{"formula": "TiTaCo6", "sg": "P4/mmm", "case": "+3% biaxial strain in the (100) plane", "xc": "LDA", "magnetic moment [μB per atom]": 0.1}
{"formula": "zinc-blende GaP", "sg": "F-43m", "xc": "GFN1-xTB (tight binding)", "shear modulus (Hill average) [GPa]": 39.64, "Young's modulus (Hill average) [GPa]": 99.69, "elastic constant C11 [GPa]": 105.5, "elastic constant C12 [GPa]": 50.07, "elastic constant C44 [GPa]": 50.38, "Poisson's ratio (Hill average)": 0.258, "lab value": "shear modulus 58 GPa (zincblende, isotropic polycrystal average), Young's modulus 139 GPa (polycrystal, 298 K), C11 141.2 GPa (zincblende, single crystal, 300 K, n-type, 1-8e16 cm-3), C12 63 GPa (293 K), C44 71.6 GPa (cubic, single crystal, 298 K), Poisson's ratio 0.244 (isotropic average of measured elastic constants)"}
{"formula": "CrNb2Hf2N5", "sg": "I4/mmm, No. 139", "case": "-2.4% biaxial strain in the (001) plane", "xc": "LDA", "density of states within about 0.2 eV of the Fermi level [states/eV per atom]": 0.403, "spin polarisation near the Fermi level [%]": 14.27, "largest spin moment on one atom [μB]": 2.120}
{"formula": "lithium aluminum disulfide", "sg": "P3m1, No. 156", "case": "-1.5% biaxial strain in the (0001) plane", "xc": "GGA-PBEsol", "remark": "without LO-TO splitting", "highest zone-center phonon [cm⁻¹]": 571}